As measured, BaRuO3 (R-3m) has a volume of 13.78 Å³/atom (diffraction). According to SG4, barium ruthenate in #186 has an average volume per atom of 14.2 A^3/atom.
According to WC, Zn₂Ni₆C in #225 has a density of states within about 0.4 eV of the Fermi energy of 0.513 states/eV per atom.
According to DFT (r2SCAN), Pd at the Co position (8-fold site) in Al₄Ni₂Co₃Ru₃ in #10 (16.7% Pd substitution) has a density of states within about 0.4 eV of the Fermi energy of 0.751 states/eV per atom, a spin polarisation in the vicinity of the Fermi level of -14.18 % and a maximum atom-resolved spin moment of 1.428 μ_B.
At the DFT (PBEsol) level, Zr6MnPb2 in P-62m shows an elastic constant C33 of 130.8 GPa, an elastic constant C44 of 56.14 GPa, a highest Γ-point phonon frequency of the simulation cell of 207.4 cm^-1 and a Poisson's ratio from the Hill-averaged bulk and shear moduli of 0.338.